| compound | symmetry | system | theory | remark | result | expt. |
|---|---|---|---|---|---|---|
| wurtzite SiGe | P63mc | - | rSCAN | - | energy relative to the Imm2 structure 23.40 meV/atom | - |
| Be2Hf2AlSb | No. 187 | -0.8% biaxial strain in the (0001) plane | PET-OMAD-S (machine-learned potential) | - | volume 16.0 Å³/atom | - |
| ordered ZnSe0.5Te0.5 | No. 115 | +1% biaxial strain in the (100) plane | PET-MAD-S 1.6 (machine-learned potential) | - | volume 25.9 Å³/atom | - |
| Mg2SnSe6O | - | freestanding sheet | PBE+D3 | - | calculated band gap 1.58 eV | - |
| Ta4NbVC2N4 | P3m1 | - | rSCAN | - | density of states within about 0.4 eV of the Fermi level 0.411 states/eV per atom | - |
| Ga2AlP3 | No. 156 | +1% biaxial strain in the (0001) plane | GFN1-xTB (tight binding) | - | lowest optical phonon at the zone centre (negative if imaginary) 66.78 cm⁻¹ | - |
| RbBe2BO3F2 | No. 155 | - | PBEsol | - | electron effective mass 0.54 m_e | - |
| ordered W0.5Mo0.5O3 | - | freestanding sheet, +0.75% biaxial strain in its plane | PBE | doubtful | ionization potential 8.18 eV | - |
| WP (tungsten monophosphide) | No. 187 | at 2.5 GPa | PBEsol | - | volume 14.1 Å³/atom | WP (Pnma) at ambient pressure: volume 14.39 Å³/atom (diffraction) |
| ordered Zr0.5Ti0.5N | No. 166 | on the lattice of ZrMoN2 | PBEsol | - | density of states within about 0.2 eV of the Fermi level 0.397 states/eV per atom | - |
| ordered AlP0.5Sb0.5 | No. 160 | - | r2SCAN+rVV10 | - | calculated smallest direct gap 0.828 eV | - |
| ordered PbS0.5Se0.5 | No. 38 | - | LDA | - | hole mass (harmonic mean over directions) 0.159 m_e | - |
| Zr2FePt3 | No. 166 | - | PBEsol | - | density of states within about 0.2 eV of the Fermi level 1.025 states/eV per atom; spin polarisation near the Fermi level -41.68 %; largest spin moment on one atom 2.318 μB | - |
| ordered SnS1.5Se0.5 | No. 44 | -2.4% uniaxial strain along [100] | PET-OMAD-S (machine-learned potential) | - | energy relative to the unstrained cell 3.346 meV/atom; uniaxial stress, positive in tension -1.897 GPa | - |
| MoReS4 | No. 160 | - | rev-vdW-DF2 | - | lattice constant a 3.175 Å; lattice constant c 36.43 Å; density 6.428 g/cm³; mean distance to the nearest neighbour 2.408 Å | - |
| ZrTi7N4 | Cm | - | GFN1-xTB (tight binding) | doubtful: it relaxed to a cell whose proportions differ from the given one's by over 8% | shear modulus (Hill average) 84.63 GPa; Young's modulus (Hill average) 220.8 GPa | - |
| Ge15Si | P3m1 | -1.2% biaxial strain in the (0001) plane | PET-OMAD-S (machine-learned potential) | - | volume 22.2 Å³/atom | - |
| ordered Nb0.5Ta2.5ZrSi2 | No. 35 | - | r²SCAN | - | density of states within about 0.4 eV of the Fermi level 0.557 states/eV per atom | - |
| FeNi7 | No. 65 | +2.4% uniaxial strain along [001], other dimensions held | PBEsol | - | mean distance to the nearest neighbour 2.457 Å; shortest distance from Fe to its first shell of neighbours 2.457 Å; longest distance from Fe to its first shell of neighbours 2.517 Å | - |
| cubic perovskite magnesium titanium trioxide | - | - | GW (G0W0@PBE) | - | calculated smallest direct gap 3.100 eV | MgTiO3 (R-3): band gap 3.7 eV (298 K) |
| LiRhIn2 | Fm-3m | - | PET-OMAD-S (machine-learned potential) | - | shear modulus (Hill average) 37.94 GPa; Young's modulus (Hill average) 100.8 GPa; elastic constant C11 118.5 GPa; elastic constant C12 87.44 GPa; elastic constant C44 67.98 GPa; Poisson's ratio (Hill average) 0.328 | - |
| ordered Si2.5Ge0.5P4 | No. 6 | -3% biaxial strain in the (010) plane | PBE | - | density of states within about 0.4 eV of the Fermi level 0.111 states/eV per atom; energy relative to the unstrained cell 15.80 meV/atom; mean in-plane stress, positive in tension -4.103 GPa | - |
| Sc2Ni2SnS | No. 160 | -2% biaxial strain in the (0001) plane | PBEsol | - | strain normal to the (0001) plane 1.378 % | - |
| TaSiC2 | No. 186 | at 12 GPa | PBE | - | change in volume -5.290 % | - |